According to DFT-PBE, Se4 Ta1 W1 in P-6m2 has an average DOS within approximately ±0.2 eV of the Fermi level of 0.428 states/eV per atom. According to DFT-r2SCAN, ordered Ru2Sb0.5P0.5 in P4mm has an average DOS within approximately ±0.2 eV of the Fermi level of 0.807 states/eV per atom. At the DFT-r2SCAN level, SrNb2C2 in P2/m (+2% biaxial strain in the (010) plane, other dimensions held) shows an average DOS within approximately ±0.2 eV of the Fermi level of 0.538 states/eV per atom, a strain energy per atom of 13.95 meV/atom and an average in-plane normal stress (+ tensile, − compressive) of 5.989 GPa. At the r2SCAN+rVV10 level, C1 Hf1 Si1 W1 in R3m (biaxially strained by +0.8% in the (0001) plane) shows an average DOS within approximately ±0.2 eV of the Fermi level of 0.210 states/eV per atom and an average Fermi velocity of 3.568 10⁵ m/s. According to DFT-PBEsol, B6 La1 in Pm-3m (+4.5% shear deformation between [110] and [001]) has an average DOS within approximately ±0.2 eV of the Fermi level of 0.140 states/eV per atom. According to DFT-r2SCAN, Ag1 Ga1 Se1 Te1 in P4/mmm has an average DOS within approximately ±0.2 eV of the Fermi level of 0.406 states/eV per atom and an average Fermi velocity of 8.383 10⁵ m/s. At the DFT-PBE level, Au6 B1 Si2 in P-62m shows an average DOS within approximately ±0.2 eV of the Fermi level of 0.281 states/eV per atom. At the DFT (LDA) level, an ultrathin sheet of S2 Se2 Sn1 Ti1 (in-plane strain: +0.5%, biaxial) shows an average DOS within approximately ±0.2 eV of the Fermi level of 0.161 states/eV per atom, a strain energy per atom of 0.394 meV/atom and a mean in-plane 2D stress (positive = tensile) of 0.432 N/m. At the DFT-r2SCAN level, Ag1 La1 in Pm-3m shows an average DOS within approximately ±0.2 eV of the Fermi level of 0.844 states/eV per atom, an average Fermi velocity of 5.329 10⁵ m/s, a Voigt–Reuss–Hill shear modulus of 16.89 GPa, a VRH-averaged elastic modulus E of 45.98 GPa, a C11 of 69.80 GPa and a C12 of 47.73 GPa. In experiments on it, the C11 is 60.3 GPa (270 K, elastic constant measurement) and the C12 is 43.2 GPa (270 K, elastic constant measurement). At the DFT-PBE level, Ag1 Ga1 O1 S1 in P3m1 (at 5 GPa) shows an average DOS within approximately ±0.2 eV of the Fermi level of 0.345 states/eV per atom. According to DFT (LDA), Ge1 Si3 Sn2 in Imm2 (uniaxial [001] strain of +1.6%) has an average DOS within approximately ±0.2 eV of the Fermi level of 0.109 states/eV per atom, a strain energy per atom of 1.776 meV/atom and a uniaxial stress (tension positive) of 1.143 GPa. At the DFT-PBE level, Co1 Ge4 Ni2 Pd1 in Pm shows an average DOS within approximately ±0.2 eV of the Fermi level of 0.353 states/eV per atom. According to DFT-PBEsol, RhCoPt2 in C2/m (+2% uniaxial strain along [001]) has an average DOS within approximately ±0.2 eV of the Fermi level of 1.424 states/eV per atom, an average Fermi velocity of 2.946 10⁵ m/s, a spin polarization near the Fermi level of -15.68 %, a highest spin magnetic moment among all atomic sites of 1.992 Bohr magnetons, a strain energy per atom of 5.367 meV/atom and a uniaxial stress (tension positive) of 6.018 GPa. According to DFT-PBEsol, Co2 P1 in Fm-3m (constrained to the Ir2P lattice) (remark: doubtful) has an average DOS within approximately ±0.2 eV of the Fermi level of 0.838 states/eV per atom. At the rev-vdW-DF2 level, Se1 Te1 Zr1 in P6_3mc (remark: doubtful) shows an average DOS within approximately ±0.2 eV of the Fermi level of 0.195 states/eV per atom. According to DFT (LDA), Be5 Hf1 in P6/mmm (+1.5% shear deformation between [1-100] and [0001]) has an average DOS within approximately ±0.2 eV of the Fermi level of 0.226 states/eV per atom, a strain energy per atom of 1.191 meV/atom and a shear stress τ of 2.623 GPa. According to DFT-PBE, Ca1 Cd2 S3 in Cmmm has an average DOS within approximately ±0.2 eV of the Fermi level of 0.169 states/eV per atom. According to AM05+SOC, Ni1 W1 in P4/mmm (+3.6% shear deformation between [100] and [001]) has an average DOS within approximately ±0.2 eV of the Fermi level of 0.912 states/eV per atom. According to DFT-PBE, C2 In1 Mg1 P2 in Pmm2 (constrained to the MgInB2C2 lattice) has an average DOS within approximately ±0.2 eV of the Fermi level of 0.421 states/eV per atom. At the SCAN level, Au3 Be4 In1 in R3 shows an average DOS within approximately ±0.2 eV of the Fermi level of 0.214 states/eV per atom. At the PBE+D3(BJ) level, Ag1 Cu1 N1 in P6_3/mmc shows an average DOS within approximately ±0.2 eV of the Fermi level of 0.633 states/eV per atom. At the PW91 level, Pb1 Si3 Sn4 in Pmm2 (remark: doubtful) shows an average DOS within approximately ±0.2 eV of the Fermi level of 0.112 states/eV per atom. According to RPBE, rock-salt CdSe (remark: doubtful) has an average DOS within approximately ±0.2 eV of the Fermi level of 0.160 states/eV per atom. According to DFT-PBE, Al2 Cu4 Pt1 in R3m (uniaxial [0001] strain of +1.6%) has an average DOS within approximately ±0.2 eV of the Fermi level of 0.336 states/eV per atom, a strain energy per atom of 1.960 meV/atom and a uniaxial stress (tension positive) of 2.762 GPa.